{"formula": "(10-10)-oriented In2BiSe surface", "sg": "P-3m1", "xc": "r²SCAN+rVV10", "surface energy γ [J/m²]": 0.45}
{"formula": "zinc-blende GeSi", "xc": "DD-RSH-CAM with spin-orbit coupling", "calculated band gap Eg [eV]": 0.94, "expt.": "Si0.5Ge0.5 (alloy, amorphous): optical gap 1.45 eV (film, hydrogenated a-Si,Ge:H, about 50 at.% Ge, glow discharge, Tauc plot)"}
{"formula": "(112)-oriented Ni3Sn4 surface", "sg": "C2/m", "case": "non-spin-polarized", "xc": "DFT (r2SCAN)", "electron work function [eV]": 4.43}
{"formula": "(001)-oriented Pb3TiO5 surface", "sg": "Pmmn", "xc": "DFT (r2SCAN)", "surface energy γ [J/m²]": 0.21}
{"formula": "Pb2La2O7", "sg": "Fd-3m", "xc": "DFT (r2SCAN)", "density [g/cm^3]": 8.00, "signed distance to the hull of all other phases (positive above) [meV per atom]": -112, "energy of cohesion [eV atom⁻¹]": 5.36}
{"formula": "Sb2AsTe2", "sg": "C2/m", "xc": "r²SCAN+D4", "density [g/cm^3]": 6.18, "signed distance to the hull of all other phases (positive above) [meV per atom]": 35, "electronic density of states at the Fermi level N(EF) [per eV per atom]": 0.11}
{"formula": "LaCuSi", "sg": "P63/mmc", "xc": "DFT-PBEsol", "volume per atom [Å^3/atom]": 20.7, "expt.": "volume 21.41 Å³/atom (diffraction)"}
{"formula": "Ca2MnTaO6", "sg": "P-1", "xc": "DFT (r2SCAN)", "E_f [eV atom⁻¹]": -3.04}
{"formula": "orthorhombic BiSbSe3", "sg": "Pnma", "xc": "the study of doping limits (r²SCAN+rVV10, against HSE06's band edges)", "EF − EV at the p-type doping limit [eV]": 0.00, "depth of the n-type pinning level below the bottom of the conduction band [eV]": 0.20}
{"formula": "(100)-oriented gamma-tristrontium tungstate surface", "xc": "DFT (r2SCAN)", "surface energy γ [J/m²]": 1.00}
{"formula": "Hf5OsSb2", "sg": "I4/mcm", "case": "(100) surface, slab: large", "xc": "BEEF-vdW, on RPBE's structures", "O adsorption energy (BEEF-vdW) [eV]": -3.14}
{"formula": "LiDy2Ir2", "sg": "Immm", "case": "(100) surface", "xc": "DFT (r2SCAN)", "surface energy γ [J/m²]": 1.39}
{"formula": "Ga4GeSb2Se", "sg": "I-4", "xc": "r²SCAN+rVV10", "density [g/cm^3]": 5.40, "signed distance to the hull of all other phases (positive above) [meV per atom]": 16, "energy of cohesion [eV atom⁻¹]": 3.31}
{"formula": "GeAsTe2", "sg": "P4/mmm", "case": "interstitial S", "xc": "r²SCAN+rVV10", "ΔV on adding one S atom [Å^3]": 110.4, "change in total magnetic moment of the cell on adding one S atom [Bohr magnetons]": 0.00}
{"formula": "KCu2NbS4", "sg": "Ama2", "xc": "DFT (r2SCAN)", "CB to CB+1 separation ΔE at the CBM k-point [eV]": 0.35, "smallest energy separation to the next band among states near the valence band maximum [eV]": 0.00, "hole effective mass in the lightest direction [m0]": 0.74, "hole effective mass in the heaviest direction [m0]": 5.96, "depth of the highest opposite-spin valence state below the valence band maximum [eV]": 0.00, "VB1–VB2 splitting at the VBM [eV]": 0.57}
{"formula": "(0001)-oriented hexagonal Sb2Te surface", "sg": "P-3m1", "xc": "vdW-DF3-opt2", "surface energy γ [J/m²]": 0.25}